First-principles data

Compound & Space group & System & Functional & Result & expt. \\
\hline
monoclinic Ga$_2$Mg$_2$O$_3$ & P2/m & - & DFT-r2SCAN & mass per unit volume 4.92 g/cc; decomposition energy (negative if stable) 65 meV per atom; cohesive energy 4.67 eV/atom; electronic DOS g(E$_F$) 0.06 per eV per atom & - \\
orthorhombic MnYC$_2$ & Cmcm & double counting: fixed, bands: r2scan, kelvin: 600 & r2SCAN+DMFT at 600 K with a fixed double counting, paramagnetic & paramagnetic DMFT band gap 0.0 eV; largest long-lived local moment along one axis in paramagnetic DMFT 1.16 μB; largest equal-time local moment ⟨m_z²⟩^(1/2) from dynamical mean-field theory (DMFT) 2.17 μB & - \\
hexagonal ZnFeP$_2$ & P6$_3$/mmc & - & DFT-r2SCAN & net magnetic moment μ 0.00 μB/atom & - \\
monoclinic La$_3$Ca$_2$Ge$_5$ & P2$_1$/c & - & DFT-r2SCAN & volume per atom 26.4 Å³/atom & - \\
Li2CuVO4 & Pmn21 & - & r2SCAN+U & mass per unit volume 3.70 g/cc; decomposition energy (negative if stable) 21 meV per atom & - \\
TaMn & Pm-3m & - & DFT-PBEsol & mass per unit volume 14.14 g/cc; decomposition energy (negative if stable) -46 meV per atom; electronic DOS g(E$_F$) 0.25 per eV per atom & - \\
h-FeDyO$_3$ & - & - & DFT-r2SCAN & mass per unit volume 7.12 g/cc; decomposition energy (negative if stable) 25 meV per atom & FeDyO3 (Pnma): density = 7.816 g/cm³ (single crystal, X-ray density, X-ray diffraction) \\
rhombohedral Os$_2$MgO$_6$ & R3 & - & DFT-HSE06 & computed minimum vertical gap between the valence and conduction bands 1.97 eV; mass per unit volume 8.30 g/cc; decomposition energy (negative if stable) 110 meV per atom & - \\
orthorhombic BaC$_2$ & Cmcm & - & a learned potential, on a structure that the potential relaxed and DFT didn't & volume of the MLFF-optimized structure without DFT optimization 18.74 Å³/atom; formation energy from a machine-learning potential on its own relaxed structure without DFT relaxation -0.084 eV/atom; machine-learned force field energy above the hull of competing phases (MLFF-optimised geometry, not optimised by DFT) 68 meV per atom & BaC2 (I4/mmm): formation enthalpy = -0.26 eV/atom (298 K) \\
monoclinic Mo$_2$Fe$_2$CoMgO$_8$ & C2/m & - & r2SCAN+U & site magnetic moment (max.) 3.74 μB; spontaneous magnetization 0.07 T; min(E$_{non}$-FM) − E$_{FM}$ -217 meV per magnetic atom & - \\
CrB & Cmcm & - & DFT-r2SCAN & shear modulus μ 240 GPa; Young's modulus E 562 GPa & - \\
trigonal Ru$_2$CaO$_6$ & P$\bar{3}$1m & - & DFT-r2SCAN & site magnetic moment (max.) 1.43 μB; spontaneous magnetization 0.00 T; min(E$_{non}$-FM) − E$_{FM}$ -159 meV per magnetic atom & - \\
orthorhombic Ni$_3$Nb$_2$P$_4$ & Cmce & - & r2SCAN+rVV10 & mass per unit volume 7.04 g/cc; decomposition energy (negative if stable) 265 meV per atom; cohesive energy 5.26 eV/atom; electronic DOS g(E$_F$) 0.59 per eV per atom & - \\
orthorhombic SnGe$_2$ & Cmc2$_1$ & - & DFT-r2SCAN & net magnetic moment μ 0.00 μB/atom & - \\
tetragonal Al$_2$ZnSe$_4$ & P$\bar{4}$2c & - & DFT-r2SCAN & mass per unit volume 3.64 g/cc; decomposition energy (negative if stable) 90 meV per atom; cohesive energy 3.58 eV/atom & Al2ZnSe4 (I-4): density = 4.37 g/cm³ (direct experimental density, not x-ray) \\
hexagonal Zn$_2$HgO$_3$ & P$\bar{6}$2m & - & r2SCAN+rVV10 & volume per atom 14.2 Å³/atom & - \\
Bi2VO4 & P2/m & - & r2SCAN+U+rVV10 & mass per unit volume 8.36 g/cc; decomposition energy (negative if stable) 141 meV per atom; electronic DOS g(E$_F$) 0.08 per eV per atom & - \\
tetragonal CoY$_2$N$_2$ & I4/mmm & - & DFT-PBEsol & shear modulus μ 91 GPa; Young's modulus E 229 GPa & - \\
monoclinic Ti$_8$C$_3$N$_2$ & C2/m & - & DFT-r2SCAN & mass per unit volume 4.74 g/cc; decomposition energy (negative if stable) 17 meV per atom; cohesive energy 6.55 eV/atom; electronic DOS g(E$_F$) 0.44 per eV per atom & - \\
cubic AlN & Fm$\bar{3}$m & - & r2SCAN, harmonic & r2SCAN wavenumber of the lowest Γ-point optical phonon (negative when imaginary) 466 cm⁻¹; r2SCAN frequency of the highest-lying Γ phonon before the LO-TO correction 466 cm⁻¹; ω$_{min}$ at cell-doubling q-points (r2SCAN, negative if imaginary) 306 cm⁻¹; largest-magnitude imaginary frequency in the r2SCAN phonon spectrum (shown as negative, 0 if none) 0 cm⁻¹; phonon cutoff frequency from r2SCAN 905 cm⁻¹; mean phonon wavenumber at the r²SCAN level 500 cm⁻¹ & AlN (F-43m): highest zone-centre phonon = 646 cm⁻¹ (film, infrared spectroscopic ellipsometry) \\
rhombohedral In$_2$SrLi$_2$Ge$_2$ (10$\bar{1}$7) & R$\bar{3}$m & - & DFT-r2SCAN & surface energy per unit area 0.59 J/m² & - \\
triclinic Fe$_9$O$_{14}$ & P$\bar{1}$ & - & r2SCAN+U & site magnetic moment (max.) 3.88 μB; spontaneous magnetization 0.20 T; min(E$_{non}$-FM) − E$_{FM}$ -212 meV per magnetic atom & - \\
rhombohedral VGa$_3$O$_6$ & R3 & - & r2SCAN+U & site magnetic moment (max.) 1.53 μB; spontaneous magnetization 0.00 T; min(E$_{non}$-FM) − E$_{FM}$ -3 meV per magnetic atom & - \\
monoclinic Ag$_6$VBa & Pm & - & DFT-r2SCAN & site magnetic moment (max.) 1.47 μB; spontaneous magnetization 0.00 T; Fermi-level spin polarization magnitude 0.00 % & - \\